{"compound": "tetragonal HgZn₄S₅", "space_group": "I4̄m2", "method": "HSE06", "elastic Debye temperature [K]": 298.8}
{"compound": "La2NiN2", "space_group": "I4/mmm", "method": "MACE-MPA-0 (machine-learned potential)", "bulk modulus [GPa]": 96}
{"compound": "monoclinic Sn₂SiGe₄C", "space_group": "Cm", "method": "r²SCAN", "volume [Å³ per atom]": 22}
{"compound": "K2Mg2PAs", "space_group": "P4mm", "method": "r²SCAN", "electron effective mass [electron masses]": 0.20}
{"compound": "MnFePdGa", "space_group": "F-43m", "method": "PBEsol", "density of states within about 0.2 eV of the Fermi level [states/eV per atom]": 0.564, "mean Fermi velocity [10⁵ m/s]": 1.743, "spin polarisation near the Fermi level [%]": 77.50, "shear modulus (Hill average) [GPa]": 74.18, "Young's modulus (Hill average) [GPa]": 197.5, "elastic constant C11 [GPa]": 244.9}
{"compound": "tetragonal Ta₅Rh", "space_group": "P4/mmm", "method": "PET-OMat-S (machine-learned potential)", "shear modulus (Hill average) [GPa]": 53.87, "Young's modulus (Hill average) [GPa]": 148.3, "elastic constant C11 [GPa]": 251.2, "elastic constant C12 [GPa]": 194.8, "elastic constant C13 [GPa]": 160.3, "elastic constant C33 [GPa]": 265.7}
{"compound": "hexagonal RbCaAt₃", "space_group": "P6₃/mmc", "method": "PET-MAD-S 1.6 (machine-learned potential)", "elastic constant C44 [GPa]": 2.03, "Poisson's ratio (Hill average)": 0.292, "longitudinal speed of sound in a polycrystal [km/s]": 1.806, "transverse speed of sound in a polycrystal [km/s]": 0.979, "elastic Debye temperature [K]": 88.97}
{"compound": "SiC", "space_group": "Pnnm", "system": "at 3 GPa", "method": "PBEsol", "remark": "without LO-TO splitting", "highest zone-center phonon [cm⁻¹]": 963, "experiment": "SiC (3C (zinc blende), F-43m) at ambient pressure: highest zone-centre phonon 797.5 cm⁻¹ (292 K, FTIR reflectance)"}